Calculated properties

Formula	Space group	Theory	Remark	Result	lab value
Nd2TcN3	Immm	r2SCAN	4f moments left out	max. atomic moment 0.60 μB; magnetisation μ_0M 0.00 T; unsigned degree of spin polarisation at E_F 0.00 %; ferromagnetic stabilization energy relative to the lowest competing magnetic order -50 meV per magnetic atom	-
Y2Zr2N3	R-3m	r2SCAN	the magnetic order is undecided	max. atomic moment 0.04 μB; magnetisation μ_0M 0.03 T; unsigned degree of spin polarisation at E_F 32 %	-
Y3MoO6	R-3	r2SCAN+U	-	max. atomic moment 1.82 μB; magnetisation μ_0M 0.00 T; ferromagnetic stabilization energy relative to the lowest competing magnetic order -1 meV per magnetic atom	-
La3RuGe3	C2/m	r2SCAN	the magnetic order is undecided	max. atomic moment 0.17 μB; magnetisation μ_0M 0.00 T; unsigned degree of spin polarisation at E_F 0.00 %; ferromagnetic stabilization energy relative to the lowest competing magnetic order -1 meV per magnetic atom	-
FeVMoO7	P-1	HSE06	-	max. atomic moment 4.05 μB; magnetisation μ_0M 0.00 T; ferromagnetic stabilization energy relative to the lowest competing magnetic order -4 meV per magnetic atom	ordered moment 4 μB (for Fe, at 4 K, by neutron diffraction)
Cd2MnTe3	P3m1	r2SCAN+rVV10	-	max. atomic moment 4.38 μB; magnetisation μ_0M 0.00 T; ferromagnetic stabilization energy relative to the lowest competing magnetic order -45 meV per magnetic atom	-
Co2As2O7	P21/c	r2SCAN+U	-	max. atomic moment 2.64 μB; magnetisation μ_0M 0.00 T; ferromagnetic stabilization energy relative to the lowest competing magnetic order -6 meV per magnetic atom	-
YFe3Al2	Cmmm	r2SCAN	-	max. atomic moment 2.62 μB; magnetisation μ_0M 0.86 T; unsigned degree of spin polarisation at E_F 2 %; ferromagnetic stabilization energy relative to the lowest competing magnetic order 54 meV per magnetic atom	-
ZrNbCo4	F-43m	r2SCAN	-	max. atomic moment 1.50 μB; magnetisation μ_0M 0.77 T; unsigned degree of spin polarisation at E_F 40 %; ferromagnetic stabilization energy relative to the lowest competing magnetic order 24 meV per magnetic atom	-
Sn8Ge7IrF48	Fmmm	r2SCAN0	the magnetic order is undecided	max. atomic moment 0.54 μB; magnetisation μ_0M 0.01 T	-
Mg3RuO6	R3	r2SCAN	-	max. atomic moment 1.12 μB; magnetisation μ_0M 0.23 T; unsigned degree of spin polarisation at E_F 100 %; ferromagnetic stabilization energy relative to the lowest competing magnetic order 42 meV per magnetic atom	-
CaGd4O7	C2/m	r2SCAN	-	max. atomic moment 6.85 μB; magnetisation μ_0M 0.00 T; ferromagnetic stabilization energy relative to the lowest competing magnetic order -3 meV per magnetic atom	-